DFT results

At the GGA-PBEsol level, Ca4PSbO (space group I4mm) ((001) in-plane biaxial strain of +1.6%) shows a mean electron effective mass of 0.25 m_e.
At the PET-OMat-S (machine-learned potential) level, Rb2WO4 (space group Fd-3m) shows a volume of 20.9 Å³/atom. As measured, Rb2WO4 (C2/m) has a volume of 20.38 Å³/atom (diffraction).